First-principles data

When ZnGaPS [#160] is calculated with DFT (r2SCAN), the formation energy is -0.73 eV/atom.
When Hf2(CN2)N2 [#164] is calculated with r2SCAN, averaged at 300 K, over all directions, the mean hole mass is 1.40 mₑ.
We ran DFT (r2SCAN) on the (211) surface of rock-salt LaO [Fm-3m] and found that its surface energy is 1.14 J/m2.
When Li2ZnBr4 [#62] is calculated with DD-r2SCANH with spin-orbit coupling, the excess of the least direct gap over the band gap by DD-r2SCANH is 0.00 eV.
When ScHfTi [Ama2] is calculated with DFT (r2SCAN), the volume is 21.2 Å³/atom.
When Sr3Y3N5 [#8] is calculated with DFT-PBEsol, the calculated band gap is 0.39 eV.
Experiment gives AgSbS2 (miargyrite, monoclinic, Cc) a band gap of 1.72 eV (powder, diffuse reflectance spectroscopy). When AgSbS2 [#148] is calculated with r2SCAN+rVV10, the calculated least direct gap is 1.28 eV.
We ran hybrid DFT (HSE06) on LaMgBiO [#129] and found that its magnetic moment is 0.00 μB/atom.
We ran r2SCAN+rVV10 on KPd2Se3 [#164] and found that its hole mass in the heaviest direction is 14.14 mₑ, its holes' distance to the next band at their edge is 0.35 eV, its holes' least distance to the next band, among the states near their edge is 0.03 eV and its distance from the holes' edge to the other spin's is 0.00 eV.
When Sc2BiTe [#57] is calculated with Ziman's formula (on r2SCAN's electron-phonon coupling, with PBEsol's spin-orbit correction), the rise of the phonon-limited resistivity with temperature at 300 K in r2SCAN, with any correction for spin-orbit coupling is 0.365 % per K.
When Mg6SeS5 [C2/m] (temperature: 300) is calculated with Boltzmann equation in PET-MAD, on a structure that the potential relaxed and DFT didn't, the mean lattice thermal conductivity at 300 K by the Boltzmann equation in a learned potential is 5.68 W/(m K), the lattice thermal conductivity in its best direction at 300 K by the Boltzmann equation in a learned potential is 6.31 W/(m K), the lattice thermal conductivity in its worst direction at 300 K by the Boltzmann equation in a learned potential is 4.79 W/(m K), the ratio of the best direction's lattice thermal conductivity to the worst's at 300 K by the Boltzmann equation in a learned potential is 1.32, the mean lattice thermal conductivity with one isotope of each element at 300 K by the Boltzmann equation in a learned potential is 5.80 W/(m K) and the mean width of the phonons, as a share of their frequency, at 300 K by the Boltzmann equation in a learned potential is 1.73 %.
We ran strained cells' levels (r2SCAN, without spin-orbit coupling) on Cu2GeO3 [#36] (temperature: 600, bands: hse06, carriers: holes, doping: 19) and found that its holes' deformation potential is 1.6 eV.
We ran DFT (r2SCAN) on ScZrNb4Cu3 [#129] and found that its volume is 17.0 Å³/atom.
When 10H-ZnS [P63mc] is calculated with an optimally tuned hybrid (PBE-based, with a spin-orbit correction), the calculated excess of the least direct gap over the band gap, by the optimally tuned hybrid is 0.00 eV.
We ran DFT (r2SCAN) on ZnAl2GeAs4 [I-42m] and found that its magnetic moment is 0.00 μB/atom.
We ran HSE06 with spin-orbit coupling where it matters, averaged at 300 K, over all directions on MgSi4C4 [#166] and found that its mean hole mass in HSE06 is 0.50 mₑ.
We ran r2SCAN+rVV10 on a (001) slab of wilkmanite (Ni3Se4) [#12] and found that its surface energy is 0.54 J/m2.
When a (110) slab of (B3P4H16)(BF4) [#1] is calculated with r2SCAN+rVV10, the surface energy is 0.13 J/m2.
We ran hybrid DFT (HSE06) on ZnIn3SnN5 [P21] and found that its calculated band gap is 0.95 eV.
We ran DFT (r2SCAN) on the (110) surface of Rb2CdGe [Cmcm] and found that its surface energy is 0.28 J/m2.
We ran r2SCAN+rVV10, for the best-conducting or the mean polarisation on Mg4Pd3CuGeSb3 [#160] and found that its energy of the lowest plasmon for the best-conducting or the mean polarisation is 2.14 eV.
We ran DFT (r2SCAN) on MnPd9 [#83] and found that its density is 11.25 g/cm³, its energy above competing phases is 7 meV/atom, its cohesive energy is 4.17 eV/atom and its states at Fermi level is 0.99 per eV per atom.
We ran r2SCAN+U on Na3Ga2V3O12 [C2/c] (temperature: 300) and found that its lattice thermal conductivity along c at 300 K by the Boltzmann equation in r2SCAN+U is 1.75 W/(m K).
When the (1-10) surface of Lu7BiMo4O24 [P1] is calculated with r2SCAN+U, the surface energy is 0.87 J/m2.